{"formula": "TaV₂ Laves phase", "sg": "Fd-3m, no. 227", "xc": "BLYP", "average volume per atom [A^3/atom]": 15.6, "measured": "volume 15.29 Å³/atom (diffraction)"}
{"formula": "fluorite UO₂", "case": "cell and ions relaxed in r2SCAN+U", "xc": "r²SCAN+U with independent particles and HSE06's gap, where absorption reaches 1 per μm", "computed optical bandgap [eV]": 2.47, "measured": "band gap 2.0 eV (fluorite)"}
{"formula": "monoclinic CaCuP₂O₇", "sg": "P2₁/c, no. 14", "xc": "r²SCAN+D4, with HSE06's ε∞", "static dielectric constant ε0": 7.5, "measured": "static permittivity 7.33 (ceramic, at microwave frequency)"}
{"formula": "orthorhombic Ba₄Ru₃O₁₀", "sg": "Cmce, no. 64", "xc": "r²SCAN+rVV10", "computed band gap Eg [eV]": 0.43}
{"formula": "cubic Zr₃Al", "sg": "Pm-3m, no. 221", "xc": "DFT (PBEsol)", "C33 [GPa]": 157, "C44 [GPa]": 79.4, "C66 [GPa]": 79.4}
{"formula": "marokite (CaMn₂O₄)", "xc": "r²SCAN+D3", "longitudinal sound velocity [km/s]": 7.11, "transverse sound speed cT [km/s]": 4.12, "Debye characteristic temperature [K]": 614}
{"formula": "calcite-type CdCO₃", "xc": "AM05", "C33 [GPa]": 99.7, "C44 [GPa]": 31.7, "C66 [GPa]": 43.0}
{"formula": "rhombohedral Bi₂Te₃", "sg": "R-3m, no. 166", "xc": "B3LYP", "remark": "it relaxed far from the starting structure; of the electrons alone, at long wavelengths", "real part of the refractive index": 3.38, "optical anisotropy Δn": 2.22, "measured": "refractive index 9 (at 15000 nm)"}
{"formula": "1T-ZrSe2", "sg": "P-3m1", "xc": "revPBE+D3", "remark": "the same as without the splitting, since it is a metal in revPBE+D3", "highest zone-centre mode frequency (LO/TO splitting included) [cm-1]": 257}
{"formula": "tetragonal PdSe", "sg": "P4₂/mbc, no. 135", "xc": "optB88-vdW", "E_f [eV/atom]": -0.31}
{"formula": "ErPt3", "sg": "Pm-3m", "xc": "rVV10", "average volume per atom [A^3/atom]": 17.8, "measured": "volume 16.63 Å³/atom (diffraction)"}
{"formula": "stannite-type Cu₂ZnSnSe₄", "xc": "r²SCANh", "E_f [eV/atom]": -0.52, "measured": "Cu2ZnSnSe4 (I-4): formation enthalpy -392 kJ/mol (calorimetry of direct synthesis from the elements)"}
{"formula": "Tl3AsSe3", "sg": "R3m", "case": "on the r2SCAN+rVV10 structure", "xc": "G0W0 from HSE06", "computed band gap Eg [eV]": 1.43, "measured": "band gap 1.3 eV"}
{"formula": "triclinic TlSbS₂", "xc": "BEEF-vdW", "lattice parameter along the a axis [Å]": 6.409, "cell length b [Å]": 7.080, "length of lattice vector c [Å]": 12.176, "lattice angle α [°]": 104.59, "β [°]": 96.69, "unit-cell parameter γ [°]": 108.91, "measured": "a = 6.123, b = 6.293, c = 11.838 Å (on the paper's own axes)"}
{"formula": "beryllonite (NaBePO₄)", "sg": "P2₁/c, no. 14", "xc": "HSEsol", "lattice parameter along the a axis [Å]": 8.082, "cell length b [Å]": 7.761, "length of lattice vector c [Å]": 16.247, "β [°]": 119.76}
{"formula": "demicheleite-(Br) (BiSBr)", "sg": "Pnma, no. 62", "xc": "vdW-DF2", "average volume per atom [A^3/atom]": 31.5, "measured": "volume 26.00 Å³/atom (diffraction)"}
{"formula": "Cs2CdSn3Se8", "sg": "P212121", "case": "on the r2SCAN+rVV10 structure", "xc": "G0W0 from r²SCAN", "computed band gap Eg [eV]": 2.46, "measured": "band gap 2.16 eV (orthorhombic)"}
{"formula": "TiRh", "sg": "P4/mmm", "xc": "revPBE", "lattice parameter along the a axis [Å]": 2.983, "length of lattice vector c [Å]": 3.421, "measured": "a = 2.95, c = 3.36 Å (tetragonally distorted CsCl type)"}
{"formula": "monoclinic CePO₄", "sg": "P2₁/c, no. 14", "xc": "vdW-DF-cx", "magnetization M [μ_B/atom]": 0.17}
{"formula": "monoclinic K₂WO₄", "sg": "C2/m, no. 12", "xc": "revTPSS", "average volume per atom [A^3/atom]": 18.9, "measured": "volume 18.36 Å³/atom (diffraction)"}
{"formula": "B27 TiSi", "xc": "vdW-DF2", "E_f [eV/atom]": -0.47, "measured": "formation enthalpy -164.6 kJ/mol (298 K)"}
{"formula": "zinc-blende CdS", "sg": "F-43m, no. 216", "xc": "DFT (r2SCAN)", "effective isotropic shear modulus μ [GPa]": 17.5, "isotropic modulus of elasticity E [GPa]": 47.9, "isotropic Poisson ratio ν": 0.368, "C11 [GPa]": 72.8, "C12 [GPa]": 54.2, "C13 [GPa]": 54.2, "measured": "CdS (P63mc): shear modulus 15 GPa, Young's modulus 45 GPa, Poisson's ratio 0.364 (isotropic average of measured elastic constants)"}
{"formula": "scheelite-type PbWO4", "sg": "I41/a", "xc": "r²SCAN+D3", "remark": "D3 may have made this false", "lattice parameter along the a axis [Å]": 5.462, "length of lattice vector c [Å]": 11.954, "measured": "a = 5.459, c = 12.042 Å (scheelite, single crystal, x-ray diffraction)"}
{"formula": "PbFCl-type BaClF", "xc": "HSEsol", "C33 [GPa]": 69.3, "C44 [GPa]": 21.6, "C66 [GPa]": 25.3, "measured": "C33 65.6 GPa (sound velocities), C44 20.4 GPa (sound velocities), C66 23.8 GPa (sound velocities)"}